Simulation summary

orthorhombic Y2Au2Ga (Cmmm, #65) | r2SCAN (remark: without LO-TO splitting) | highest-frequency Γ mode without LO–TO splitting: 174 cm⁻¹
Na2ThP2 (P-3m1), +3% uniaxial strain along [0001] | LDA+SOC | ΔE vs. the undeformed cell: 3.143 meV atom⁻¹ | σ_uniaxial (tensile > 0): 1.477 GPa
cubic krypton (Kr) (Pm-3n, #223), at 6 GPa | HSE06+D3 | theoretical band gap: 8.55 eV [measured: Kr (Fm-3m) at ambient pressure: band gap 11.59 eV]
rhombohedral dibismuth tritelluride | rVV10 (remark: doubtful) | lattice thermal conductivity κL along c at 300 K: 0.819 W/m·K [measured: thermal conductivity 1.01 W/(m K) (single crystal, along c, lattice part)]
tetragonal Nb2Si (I4/mcm, #140) | PBEsol (remark: without LO-TO splitting) | highest-frequency Γ mode without LO–TO splitting: 422 cm⁻¹
orthorhombic Ba2PdO4 (Cmmm, #65) | PBEsol | lowest zone-center optical phonon frequency (negative if imaginary): 66.26 cm⁻¹
orthorhombic HfNbN2 (Pmma, #51) | PET-OMat-S (machine-learned potential) | atomic volume: 11.3 Å3/atom
tetragonal WRu5Si4 (P4/mmm, #123) | optB88-vdW (remark: doubtful) | density of states within about 0.2 eV of the Fermi energy: 0.276 states/eV per atom
HfV5 (Cmmm) | PBEsol | density of states within about 0.2 eV of the Fermi energy: 1.683 states/eV per atom | polarization-averaged intraband plasma energy: 5.434 eV | (ρλ)_avg over directions: 5.412 10⁻¹⁶ Ω m²
tetragonal Zr4Al (I4/m, #87) | EAM (force field) (remark: without LO-TO splitting) | highest-frequency Γ mode without LO–TO splitting: 201 cm⁻¹
Mg4Zn2S4TeSe (Cm) | PBEsol | lowest zone-center optical phonon frequency (negative if imaginary): 56.99 cm⁻¹
tetragonal Ta3Nb4 (I4/mmm, #139), -1.5% biaxial strain in the (110) plane | PBEsol (remark: without LO-TO splitting) | highest-frequency Γ mode without LO–TO splitting: 216 cm⁻¹
ScI3 (R-3) | LDA | lowest zone-center optical phonon frequency (negative if imaginary): 45.66 cm⁻¹
CdZnTe2 (P-4m2) | LAK (remark: doubtful: it includes the strain energy of another functional's geometry) | heat of formation: -0.59 eV per atom
OsRuSe4 (P21/c) | LDA (remark: doubtful: it includes the strain energy of another functional's geometry) | mixing energy relative to RuSe2 and OsSe2 in the Pa-3 structure: -1.231 meV atom⁻¹
tetragonal Ti2MoNbRu4 (P4/mmm, #123) | HSEsol+SOC | density of states within about 0.2 eV of the Fermi energy: 0.689 states/eV per atom